Simulation summary

Compound	Symmetry	Case	Functional	Remark	top zone-centre optical mode [cm⁻¹]	measured
Sr2CuO3	Immm	-	HSE12	without LO-TO splitting	523	-
RuNi2Si3	P4/mmm	-	MACE-MPA-0 (machine-learned potential)	without LO-TO splitting	334	-
WHfMo2S8	P-6m2	using the WTiMo2S8 cell parameters	r2SCAN+D3(BJ)	without LO-TO splitting	467	-
LaAg2Al2	I4/mmm	-	HSEsol	without LO-TO splitting	346	-
cubic magnesium peroxide	-	-	r2SCAN	without LO-TO splitting	909	-
Pd3HgO6	Cmmm	-	PBEsol	without LO-TO splitting	655	-
RbSc2Cl7	Cmmm	(001)-plane biaxial strain: -1.5%	r2SCAN	without LO-TO splitting	322	-
Cd4SnTe5	Immm	-	LDA	without LO-TO splitting	132	-
Ti3RuAl3Sn2	P-62m	-	MACE-MPA-0 (machine-learned potential)	without LO-TO splitting	333	-
Ni3In2Ge	P6/mmm	-2.4% biaxial strain in the (11-20) plane	r2SCAN	without LO-TO splitting	314	-
CoAsTe	Pmn2_1	-	PET-OMAD-S (machine-learned potential)	without LO-TO splitting	283	-
ordered AuAlS0.5Se1.5	C2	-	r2SCAN	without LO-TO splitting	392	-
RbKAuAs	Ama2	at 3 GPa	r2SCAN	without LO-TO splitting	226	-
PbBr3	C2/m	+3.38% shear strain between [100] and [010]	rev-vdW-DF2	without LO-TO splitting	215	-
Ag2SnGeBr6	R3	-3% uniaxial strain along [0001]	PBEsol	without LO-TO splitting	166	-
LaRhH6	R-3m	-	SG4	without LO-TO splitting	1939	-
H2HgNCl	Pmma	+0.5% axial strain in the [010] direction	LDA	without LO-TO splitting	3114	-
Zr3PbO8	P-43m	-	PBEsol	without LO-TO splitting	654	-
HfNCl	R-3m	-	PBEsol	without LO-TO splitting	627	highest zone-centre phonon = 633 cm⁻¹ (Raman spectroscopy)
ordered Al0.5In0.5Pt	Cmcm	-	PBEsol	without LO-TO splitting	386	-
Mg2AsH	R-3m	-	PBEsol	without LO-TO splitting	1688	-
FeSi-type RuGe	-	-	r2SCAN	without LO-TO splitting	299	-
Na2LaBiTeS3	Pm	+0.5% uniaxial strain along [001]	r2SCAN	without LO-TO splitting	247	-
ordered In0.75Al0.25P0.75Sb0.25	Pmm2	-	PBEsol	without LO-TO splitting	391	-
BaLaPd2Ga2	P-3m1	-	PET-MAD-S 1.6 (machine-learned potential)	without LO-TO splitting	171	-
Pd3Sn	Pmmn	-	HSE06	without LO-TO splitting	203	-
nitrogen	P6_3/mmc	at 1.5 GPa	r2SCAN+D3(BJ)	without LO-TO splitting	2422	N2 (Pa-3) at ambient pressure: highest zone-centre phonon = 2328 cm⁻¹ (Raman)
Lu10CuAu	I4/mmm	-1.2% axial strain in the [001] direction	r2SCAN	without LO-TO splitting	117	-
Ag4TiTe4	I-42m	-	PBEsol	without LO-TO splitting	245	-
Os3Al	Fm-3m	-	HSE06	without LO-TO splitting	310	-
SrMn2P2	P-3m1	using the CaMn2P2 cell parameters	r2SCAN	doubtful; without LO-TO splitting	393	-
BaOsO3	Pm-3m	-	PBEsol	without LO-TO splitting	600	-